Calculated properties

## MnO in #186
r2SCAN+U results
volume: 13.3 Å³ per atom
experiment: MnO (Fm-3m): volume 10.99 Å³/atom (diffraction)

## Cr₃GeC in #63, ISPIN = 1
r²SCAN results
volume: 11.0 Å³ per atom